1. ordered Ba0.5Sr0.5Fe2P2 (Cmmm, orthorhombic): PET-OMAD-S (machine-learned potential) bulk modulus K 91 GPa
2. In1 O4 P1 (I-4, tetragonal): PBEsol bulk modulus K 17 GPa; vs lab value: In1 O4 P1 (Cmcm): bulk modulus 97 GPa (powder, synchrotron XRD in a diamond anvil cell)
3. Ir1 Nb1 Si2 (Pmc2_1, orthorhombic): PBEsol bulk modulus K 209 GPa
4. Bi1 Cl2 La1 O2 (P4mm, tetragonal): PBEsol bulk modulus K 74 GPa